crystal	space group	system	measured	functional	remark	result
NaCu3HfS4	P-43m	-	-	r²SCAN	-	formation energy per atom -0.91 eV atom⁻¹
AuNbI6	Cc	-	-	r2SCAN+rVV10	-	density 5.90 g cm⁻³; formation energy ΔEcp relative to the most competing phases 19 meV atom⁻¹; cohesive energy 2.80 eV atom⁻¹
Cs2Co2O5	I213	-	-	r2SCAN+U	-	cell volume per atom 20.1 Å3/atom
Tl2CdSnS4	I-42m	-	-	HSE06	-	calculated band gap 1.44 eV
orthorhombic BiNiO3	Pnma	-	-	r2SCAN+U	-	formation energy per atom -1.16 eV atom⁻¹
NiMn2P3O9F3	P63mc	-	-	r2SCAN+rVV10	-	formation energy per atom -2.37 eV atom⁻¹
BaV3S6I2	P321	-	-	r2SCAN+rVV10	-	formation energy per atom -1.26 eV atom⁻¹
Ca4AuHg3	P4/mmm	-	-	r²SCAN	-	cell volume per atom 25.7 Å3/atom
TlCd2GaTe4	Ama2	-	-	HSE06	-	calculated minimum direct energy gap 2.26 eV
lithium monosilicide (LiSi)	I41/amd	-	LiSi (I41/a): volume = 15.70 Å³/atom (293 K, diffraction)	r²SCAN	-	cell volume per atom 13.9 Å3/atom
KNi2Se2	I4/mmm	compare: mixture	-	PBEsol against the same mixture	-	PBEsol energy relative to the mixture of competing phases 25 meV atom⁻¹
Ti3N4	I4/mmm	-	-	r²SCAN	-	density 4.62 g cm⁻³; cohesive energy 6.25 eV atom⁻¹; D(EF) 0.21 per eV per atom
Be(OH)2	P212121	-	-	r²SCAN	-	net magnetic moment μ 0.00 μ_B/atom
Li2SnSe3	Cc	-	volume = 25.08 Å³/atom (173 K, diffraction)	r2SCAN+rVV10	-	cell volume per atom 25.2 Å3/atom
HfZr4Sb4	P-6c2	-	-	r2SCAN+rVV10	-	cell volume per atom 21.9 Å3/atom
La2HgCd2As4	P3m1	-	-	HSE06	-	calculated band gap 0.00 eV
iron monosilicide (FeSi)	P21/c	-	FeSi (B20, P213): band gap = 0.06 eV (approximate value)	HSE06	-	calculated band gap 0.00 eV
Li4HgAs2Se8	P-4	-	-	DD-r2SCANH with spin-orbit coupling	-	DD-r2SCANH minimum direct gap minus fundamental gap 0.01 eV
Cu(IO3)3	R-3	-	-	r2SCAN+rVV10	the magnetic order is undecided	maximum local magnetic moment 1.02 μ_B; net magnetization 0.13 T; ferromagnetic stabilization energy relative to the lowest competing magnetic order 0.1 meV per magnetic atom
Tl2Ca3(CN2)4	C2/m	-	-	HSE06	-	calculated band gap 2.72 eV
CoAlCr2O6	R3	-	-	r2SCAN+U	-	maximum local magnetic moment 2.46 μ_B; net magnetization 0.76 T; ferromagnetic stabilization energy relative to the lowest competing magnetic order 15 meV per magnetic atom
Co(SCN)2	P-1	-	Co(SCN)2 (C2/m): ordered moment = 3.02 μB (for Co, at 1.5 K, by neutron diffraction, on a powder)	r2SCAN+rVV10	-	maximum local magnetic moment 0.93 μ_B; net magnetization 0.00 T; ferromagnetic stabilization energy relative to the lowest competing magnetic order -11 meV per magnetic atom
IrSCl	R3m	-	-	r2SCAN+rVV10	-	density 7.34 g cm⁻³; formation energy ΔEcp relative to the most competing phases 47 meV atom⁻¹; cohesive energy 4.58 eV atom⁻¹
Tl3Ag(SeO3)2	P-3m1	-	-	r2SCAN+rVV10	-	density 7.29 g cm⁻³; cohesive energy 3.53 eV atom⁻¹
Ba3SrPa2O9	P-3m1	-	-	r²SCAN	-	formation energy per atom -3.46 eV atom⁻¹
MgSO3·5H2O	P1	-	-	r²SCAN	-	formation energy per atom -1.29 eV atom⁻¹
LuSeCl	Pmmn	-	-	r²SCAN	-	density 5.67 g cm⁻³; cohesive energy 5.02 eV atom⁻¹
IrNb3S6	P6322	-	-	r²SCAN	-	net magnetic moment μ 0.00 μ_B/atom
YAc3Te6	R-3c	-	-	HSE06	-	calculated band gap 1.63 eV
RaVF6	R-3m	-	-	r2SCAN+U	-	cell volume per atom 14.9 Å3/atom
Cs2LaIO6	Fm-3m	-	-	an optimally tuned hybrid (PBE-based)	-	tuned SR EXX fraction 24.1 %; position variance ⟨r²⟩ − ⟨r⟩² of the tuning Wannier function 1.91 Å²
ScZnGa	P63mc	compare: mixture	-	BEEF-vdW	-	BEEF-vdW formation energy -0.518 eV atom⁻¹; formation energy uncertainty from the BEEF-vdW ensemble 0.062 eV atom⁻¹; ensemble uncertainty of the reaction energy for formation from the competing phases 12 meV atom⁻¹; share of ensemble functionals that energetically favor it over the mixture of competing phases 100 %